Calculated properties

Crystal & Symmetry & Case & observed & Theory & Remark & Result \\
\hline
Rb1 S4 Sc2 Tl1 & P-6m2 & - & - & GAM & - & bulk modulus 47 GPa \\
La2Pd4GeSb3 & P-4m2 & - & - & sX-LDA & - & computed band gap 0.0 eV \\
alpha-cristobalite SiO2 & - & - & volume 14.11 Å³/atom (10 K, diffraction) & PET-OMat-S+D3(BJ) (machine-learned potential) & - & volume 14 Å³ per atom \\
Au7 Cu1 & Fmmm & - & - & MACE-MPA-0 (machine-learned potential) & - & shear modulus (Hill average) 19.85 GPa; Young's modulus (Hill average) 56.76 GPa; Poisson's ratio (Hill average) 0.430; longitudinal speed of sound in a polycrystal 3.062 km/s; transverse speed of sound in a polycrystal 1.076 km/s; elastic Debye temperature 140.3 K \\
SrCu6F8 & R-3 & +2.25% biaxial strain in the (0001) plane, other dimensions held & - & HSE06 & - & computed band gap 1.9 eV \\
C1 Ga4 O4 & Cmc21 & - & - & SevenNet-l3i5 (machine-learned potential) & - & volume 14 Å³ per atom \\
Cd5 Hg2 Te7 & R3m & under biaxial strain of +1.5% in the (0001) plane & - & r2SCAN & - & lattice constant a 4.714 Å; lattice constant c 78.54 Å; density 6.119 g/cm³; mean distance to the nearest neighbour 2.849 Å; shortest distance from Cd to its first shell of neighbours 2.843 Å; longest distance from Cd to its first shell of neighbours 2.864 Å \\
MgDy2S3 & P-3m1 & - & - & PBEsol & - & energy of formation -2.0 eV per atom \\
Cs1 F3 Ta1 & P63/mmc & - & - & mBEEF & - & computed band gap 0.0 eV \\
ordered Ta0.5Nb0.5Rh3 & P4/mmm & - & - & PBEsol & - & volume 14 Å³ per atom \\
Li1 O2 Sc1 & R-3m & - & - & PBEsol+U & - & volume 12 Å³ per atom \\
Hf1 Ni1 Si3 & P2/m & - & - & SevenNet-l3i5 (machine-learned potential) & - & lowest optical phonon at the zone centre (negative if imaginary) -31.74 cm⁻¹ \\
NaBa2O6Br & Fm-3m & - & - & rSCAN & - & computed band gap 1.4 eV \\
Co1 Ni1 Ru3 Si5 & P4mm & at 8 GPa & - & r2SCAN & - & volume 11 Å³ per atom \\
Ag3 Ru4 & R-3m & - & - & PET-OMAD-S (machine-learned potential) & - & volume 15 Å³ per atom \\
Ba1 La1 O6 Sr1 Ta1 & Cm & - & - & HSE06 & - & computed smallest direct gap 5.370 eV; median energy of the optical transitions 10.18 eV \\
B1 Bi2 Ni6 & Fm-3m & uniaxial [110] strain of +0.5% & - & r2SCAN & - & density 11.05 g/cm³; mean distance to the nearest neighbour 2.143 Å; shortest distance from B to its first shell of neighbours 1.972 Å; longest distance from B to its first shell of neighbours 1.973 Å; mean transverse strain -0.227 % \\
Al2 Ru5 Ti3 & P4/mmm & - & - & PBEsol & - & volume 14 Å³ per atom \\
ordered GeS0.5Se1.5 & Cm & - & - & r2SCAN+rVV10 & doubtful: it includes the strain energy of another functional's geometry & energy of formation -0.3 eV per atom \\
Al2 Fe2 Pd1 Rh1 Ti2 & P-4m2 & - & - & AM05 & - & largest spin moment on one atom 0.024 μB \\
Ag6 Co2 Ti3 Zr5 & I4mm & - & - & PBEsol+DMFT & - & largest lasting moment of a d shell in the paramagnet 0.480 μB; largest instantaneous moment of a d shell 1.730 μB; mass enhancement of the quasiparticles 1.301 \\
N1 Zn2 & P42/mnm & fixed Co2N cell & - & HSE06 & - & computed band gap 0.0 eV \\
Co8 Fe2 Nb1 & C2/m & - & - & HSE06 & doubtful: it includes the strain energy of another functional's geometry & energy of formation 0.0 eV per atom \\
Ca2 In1 La1 Si1 & I4mm & under biaxial strain of -0.5% in the (001) plane & - & r2SCAN & - & density of states within about 0.2 eV of the Fermi level 0.939 states/eV per atom; energy relative to the unstrained cell 0.384 meV/atom; mean in-plane stress, positive in tension -0.398 GPa \\
Ag3 Pd2 Sn1 & C2 & at 5 GPa & - & PET-OMAD-S (machine-learned potential) & - & volume 16 Å³ per atom \\
Cu2 Mn1 Se4 Y1 & I-42m & - & - & PBEsol & - & volume 23 Å³ per atom \\
Te1 V1 & Cmcm & uniaxial [100] strain of -1.2% & - & HSE06 & - & net moment 0.0 μB per atom \\
MgAg2SiS2Se2 & C2 & - & - & MS0 & - & mean electron mass 0.21 electron masses \\
AlN & F-43m & at 9 GPa & - & vdW-DF-cx & - & mean electron mass 0.36 electron masses \\
S2 Se2 Ta1 Ti1 & C2/m & - & - & TM & - & density of states within about 0.2 eV of the Fermi level 0.429 states/eV per atom \\
Al1 Ba5 Ga5 & P-6m2 & - & - & r2SCAN & - & density of states within about 0.4 eV of the Fermi level 0.550 states/eV per atom \\
Ba2 Pb1 Ru1 S6 & P4/mmm & - & - & r2SCAN & - & computed band gap 0.0 eV \\